{"compound": "Li2Ca2Ta3O10", "space_group": "I4/mmm, tetragonal", "method": "r2SCAN", "states at Fermi level with spin-orbit coupling [per eV per atom]": 0.12, "cohesive energy with spin-orbit coupling [eV/atom]": 6.46}
{"compound": "sodium niobate (phase Q)", "method": "r2SCAN", "field gradient Vzz (Nb) [×10²¹ V/m²]": 2.90, "field gradient's asymmetry (Nb)": 0.74, "quadrupole coupling size (Nb) [MHz]": 22.4, "highest NQR line (Nb) [MHz]": 3.57, "experimental value": "field gradient asymmetry = 0.7 (for Nb, give or take 0.1, by nuclear magnetic resonance), quadrupole coupling = 20.3 MHz (for Nb, for ⁹³Nb, by nuclear magnetic resonance)"}
{"compound": "Eu(OH)I", "space_group": "C2/m, monoclinic", "method": "HSE06", "computed least direct gap [eV]": 2.70, "computed band gap with spin-orbit coupling [eV]": 2.44}
{"compound": "LiU2PuS4", "space_group": "P2/m, monoclinic", "method": "r2SCAN", "mean Bader charge (Li) [e]": 0.91, "mean Bader charge (U) [e]": 1.69, "mean Bader charge (Pu) [e]": 1.51, "mean Bader charge (S) [e]": -1.45}
{"compound": "Ta2VB4", "space_group": "Immm, orthorhombic", "method": "r2SCAN", "magnetisation [T]": 0.010, "spin polarisation at Fermi level [%]": 2}
{"compound": "Cu3TaNbO8", "space_group": "P1, triclinic", "method": "r²SCAN shifted to the HSE06 gap", "refractive index at long wavelengths": 2.14, "electronic permittivity": 4.58, "refractive index at 589 nm": 2.21, "birefringence at long wavelengths": 0.203, "birefringence at 589 nm": 0.234, "Abbe number": 21}
{"compound": "NiPdCl6", "space_group": "P-31c, trigonal", "method": "r²SCAN+U+rVV10 shifted to the HSE06 gap", "computed onset above band gap [eV]": 0.11, "onset of direct absorption at 10 per μm [eV]": 2.73, "direct absorption at 589 nm [per μm]": 0.00, "efficiency of an ideal solar cell 0.5 μm thick by direct absorption [%]": 11.5}
{"compound": "Ca2CoWO6", "space_group": "R3, rhombohedral", "method": "r²SCAN+U", "distance to the next valence band of its spin [eV]": 0.12}